Calculations on KTlCl2 (P4/mmm) with r²SCAN+rVV10 yield an atomic volume of 26.7 Å^3/atom.
Calculations on Li3H5N2 (No. 5) with DFT-HSE06 yield an atomic volume of 8.4 Å^3/atom.
With DFT-r2SCAN, we obtain for CrFeAs (P-62m) an atomic volume of 14.5 Å^3/atom.
Calculations on Al2Lu2SrO7 (No. 139) with PBE0 yield an atomic volume of 10.8 Å^3/atom.
With DFT-r2SCAN, we obtain for Ru2LuGe2 (No. 139) an atomic volume of 17.2 Å^3/atom.
Calculations on VK2AsO5 (No. 11) with DFT-r2SCAN yield an atomic volume of 16.7 Å^3/atom.
With r²SCAN+U, we obtain for spinel CrLiGeO4 (No. 74) an atomic volume of 9.9 Å^3/atom.
With DFT-r2SCAN, we obtain for Sr2Fe3O6Br (Fmm2) an atomic volume of 18.8 Å^3/atom.
Measurements on VAg3O4 (C2/c) find a volume of 14.58 Å³/atom (100 K, diffraction). With DFT-PBE, we obtain for VAg3O4 (No. 121) an atomic volume of 15.8 Å^3/atom.
Calculations on AlPtAc (No. 198) with DFT-r2SCAN yield an atomic volume of 25.7 Å^3/atom.
Calculations on CrCoKF6 (No. 119) with DFT-r2SCAN yield an atomic volume of 13.6 Å^3/atom.
Calculations on GeBPO6 (P1) with DFT-HSE06 yield an atomic volume of 11.0 Å^3/atom.
Calculations on RuFeLiO4 (No. 8) with r²SCAN+U yield an atomic volume of 10.5 Å^3/atom.
Calculations on FeVO4H2 (No. 4) with r²SCAN+rVV10 yield an atomic volume of 9.0 Å^3/atom.
As measured, BiCdS2Br (C2/m) has a volume of 24.94 Å³/atom (293 K, diffraction). With DFT-r2SCAN, we obtain for BiCdS2Br (C2/m) an atomic volume of 25.4 Å^3/atom.
Calculations on LiNi2AlO6 (P-31m) (no spin) with DFT-r2SCAN yield an atomic volume of 10.3 Å^3/atom.
With r²SCAN+rVV10, we obtain for ordered La2I0.5Br0.5Cl2 (No. 8) an atomic volume of 32.2 Å^3/atom.
With DFT-r2SCAN, we obtain for AlIr4Mn2Ge (No. 123) an atomic volume of 13.8 Å^3/atom.
With PBE0, we obtain for AgLu17Sr6O32 (No. 6) an atomic volume of 13.8 Å^3/atom.
Calculations on HCl8As (No. 2) with r²SCAN+rVV10 yield an atomic volume of 26.4 Å^3/atom.
Calculations on Bi2In2Ba (No. 194) with DFT-r2SCAN yield an atomic volume of 38.2 Å^3/atom.
Calculations on ZrCdRbF7 (No. 63) with PBE0 yield an atomic volume of 16.4 Å^3/atom.
Calculations on Al2AgLa (No. 63) with DFT-r2SCAN yield an atomic volume of 23.1 Å^3/atom.
Experimentally, SrTl (Pm-3m) has a volume of 32.58 Å³/atom (diffraction). With DFT-r2SCAN, we obtain for SrTl (Pm-3m) an atomic volume of 33.6 Å^3/atom.